First-principles data

| crystal | space group | experimental value | functional | remark | formation enthalpy [eV per atom] |
|---|---|---|---|---|---|
| hexagonal Nd3Ga3Ge2O10S3 | P-62c, hexagonal | - | revTPSS | - | -2.1 |
| defect chalcopyrite ZnIn2Te4 | - | - | r2SCANh | - | -0.6 |
| pyrophanite (MnTiO3) | R-3 | formation enthalpy -1358 kJ/mol (trigonal, 298 K) | BEEF-vdW | - | -2.5 |
| CaFe2O4-type SrIn2O4 | - | - | BEEF-vdW | - | -2.0 |
| trigonal FeBr2 | P-3m1, trigonal | formation enthalpy -249.8 kJ/mol (298 K) | PBEsol | - | -0.4 |
| RbPb2Cl5 | P21/c | - | LDA | - | -1.6 |
| CrB-type YSi | Cmcm, orthorhombic | formation enthalpy -135 kJ/mol (298 K) | r2SCAN0 | - | -0.9 |
| rock-salt KI | - | formation enthalpy -327.65 kJ/mol (298 K) | r2SCAN+D3 | - | -1.7 |
| tetragonal UB4 | P4/mbm, tetragonal | formation enthalpy -245.7 kJ/mol (298 K) | r2SCAN | - | -0.6 |
| Tl2BiP2S7 | C2/c | - | BLYP | it relaxed far from the starting structure | -0.4 |
| red bronze KMo3O9 | - | - | vdW-DF2 | - | -2.3 |
| L12 PtCu3 | - | formation enthalpy -43.19 kJ/mol (powder, direct synthesis calorimetry) | PBE+D3 | - | -0.1 |
| monoclinic Li2ZrO3 | C2/c, monoclinic | formation enthalpy -1760.2 kJ/mol, or -3.0405 eV/atom (298.15 K) | BEEF-vdW, with its ensemble's spread | - | -2.8 |
| LiZnN | F-43m | formation enthalpy -137 kJ/mol, or -0.475 eV/atom (powder, high-temperature oxide melt drop solution calorimetry) | r2SCAN+D3 | - | -0.4 |
| cubic Li2Pd3B | P4332, cubic | - | PBE+D3 | - | -0.5 |
| Td-WTe2 | - | formation enthalpy -38 kJ/mol, or -0.131 eV/atom (single crystal, 298.15 K, fluorine combustion calorimetry) | rVV10 | - | 0.0 |